{"compound": "Gd₃Co₂Ge₄", "space_group": "C2/m, No. 12", "method": "DFT (r2SCAN)", "formation energy per atom [eV/atom]": -0.69}
{"compound": "ordered InSb₀.₇₅P₀.₂₅", "space_group": "Pmm2, No. 25", "method": "hybrid DFT (HSE06)", "mean atomic volume [Å³ per atom]": 32.5}
{"compound": "alpha-quartz BeF2", "space_group": "P3121", "method": "DFT (r2SCAN)", "mean atomic volume [Å³ per atom]": 10.8, "measured": "volume = 11.21 Å³/atom (100 K, diffraction)"}
{"compound": "Hf₃Ni₇", "space_group": "P1̄, No. 2", "method": "DFT (r2SCAN)", "bulk modulus [GPa]": 189}
{"compound": "Sr₃ZnSb₂O₉", "space_group": "P3̄m1, No. 164", "method": "hybrid DFT (HSE06)", "calculated smallest direct band-gap energy Eg,dir [eV]": 2.67}
{"compound": "InGaAlSb₃", "space_group": "Imm2, No. 44", "system": "(100) surface plane", "method": "r2SCAN+rVV10", "surface energy per unit area [J m-2]": 0.65}
{"compound": "Fe₃Al₂Ge", "space_group": "P6₃/mmc, No. 194", "system": "(0001) surface plane", "method": "DFT (r2SCAN)", "surface energy per unit area [J m-2]": 1.81}
{"compound": "MgSnN2", "space_group": "Pmc21", "method": "hybrid DFT (HSE06)", "calculated smallest direct band-gap energy Eg,dir [eV]": 2.13, "measured": "MgSnN2 (alloy, Fm-3m): band gap = 2.3 eV"}
{"compound": "Ca(SH)₂", "space_group": "Pnnm, No. 58", "method": "DFT (r2SCAN)", "calculated density [g/cm³]": 1.81, "energy above the convex hull of competing phases [meV per atom]": 17, "atomization energy per atom [eV/atom]": 3.60}
{"compound": "RaAlSi5O2N7", "space_group": "P1", "method": "DFT (r2SCAN)", "bulk modulus [GPa]": 169}
{"compound": "Sn5Se7", "space_group": "C2/m", "method": "r2SCAN+rVV10", "shear modulus G [GPa]": 18, "Young's modulus of elasticity [GPa]": 47}
{"compound": "Mg₃BiSb", "space_group": "P3m1, No. 156", "method": "DFT (r2SCAN)", "formation energy per atom [eV/atom]": -0.40}
{"compound": "LiSi₂N₃", "space_group": "Cmc2₁, No. 36", "method": "AFQMC on cohesion (with the RPA's size correction)", "E_coh (AFQMC) [eV/atom]": 5.617, "fraction of the cohesive energy due to electron correlation [%]": 36}
{"compound": "α-As₂Te₃", "space_group": "C2/m, No. 12", "method": "r2SCAN+D4", "mean atomic volume [Å³ per atom]": 29.6, "measured": "volume = 28.47 Å³/atom (diffraction)"}
{"compound": "LaOsSi₂", "space_group": "P2₁/m, No. 11", "method": "DFT (r2SCAN)", "mean atomic volume [Å³ per atom]": 19.3}
{"compound": "Sc₇Tl₃", "space_group": "Cmmm, No. 65", "method": "DFT (r2SCAN)", "mean atomic volume [Å³ per atom]": 23.2}
{"compound": "TiV2O4", "space_group": "P-1", "method": "r2SCAN+U", "calculated smallest direct band-gap energy Eg,dir [eV]": 0.72}
{"compound": "Ti₂Mn₃Si", "space_group": "P6₃/mmc, No. 194", "system": "(101̄1) surface plane", "method": "DFT (r2SCAN)", "surface energy per unit area [J m-2]": 2.36}
{"compound": "CsCdAs", "space_group": "P4/nmm", "method": "derived from the RPA on a second structure type (on r2SCAN's orbitals)", "absolute value of the energy difference ΔE with respect to the half-Heusler (C1_b) polymorph in the random-phase approximation [meV per atom]": 534}
{"compound": "tetragonal Fe₂B", "space_group": "I4/mcm, No. 140", "method": "DFT (r2SCAN)", "formation energy per atom [eV/atom]": -0.24, "measured": "formation enthalpy = -71.13 kJ/mol (298 K)"}
{"compound": "Li₄Al₃Cr₃Sb₂O₁₆", "space_group": "Cm, No. 8", "system": "(110) surface plane", "method": "r2SCAN+U", "surface energy per unit area [J m-2]": 1.12}
{"compound": "SmMn₂Ge₂", "space_group": "I4/mmm, No. 139", "method": "DFT (r2SCAN)", "remark": "4f moments left out", "largest atom-resolved magnetic moment [Bohr magnetons]": 3.59, "volume magnetization μ0M [T]": 0.00, "abs(P(EF)) [%]": 0.00, "energy change from FM to the most stable non-FM ordering [meV per magnetic atom]": -68, "measured": "saturation moment per atom = 0.68 μB (powder, 1.5 K, magnetisation to 7 T)"}
{"compound": "CuAu-type NaBi", "method": "DFT (r2SCAN)", "magnetization M [μB/atom]": 0.00}
{"compound": "BaLaZnRuO6", "space_group": "P1", "method": "DFT (r2SCAN)", "calculated band-gap energy [eV]": 1.37}
{"compound": "MnNi₄", "space_group": "Cmmm, No. 65", "system": "(511) surface plane", "method": "DFT (r2SCAN)", "surface energy per unit area [J m-2]": 2.17}
{"compound": "B2 YRh", "space_group": "Pm-3m", "method": "the RPA on formation and cohesion (on r2SCAN's orbitals)", "cohesive energy in the random-phase approximation [eV/atom]": 5.85, "formation energy from exact exchange plus RPA correlation (EXX+RPA) [eV/atom]": -0.89, "measured": "formation enthalpy = -152 kJ/mol, or -0.789 eV/atom (298 K, high temperature calorimetry)"}
{"compound": "SrMg₂As₂", "space_group": "P3̄m1, No. 164", "method": "hybrid DFT (HSE06)", "calculated band-gap energy [eV]": 1.95}
{"compound": "zinc blende AlN", "method": "r2SCAN+rVV10", "r2SCAN full-QHA average linear CTE at 300 K [ppm/°C]": 3.1, "fraction of the positive contribution to thermal expansion canceled by modes with negative Grüneisen parameters at 300 K (r2SCAN) [%]": 2, "measured": "AlN (phase not stated): linear thermal expansion coefficient = 5.7 10⁻⁶/K (ceramic, 293 to 1273 K, liquid-phase sintered)"}
{"compound": "CaCd₂P₂", "space_group": "P3̄m1, No. 164", "method": "r2SCAN+rVV10", "magnetization M [μB/atom]": 0.00}
{"compound": "HfZrC", "space_group": "C2/m, No. 12", "system": "(100) surface plane", "method": "DFT (r2SCAN)", "E_vac − EF [eV]": 4.50}
{"compound": "Ti₃H₂", "space_group": "Immm, No. 71", "method": "DFT (r2SCAN)", "magnetization M [μB/atom]": 0.00}
{"compound": "zircon-type TaBO₄", "system": "(112) surface plane", "method": "DFT (r2SCAN)", "surface energy per unit area [J m-2]": 1.10}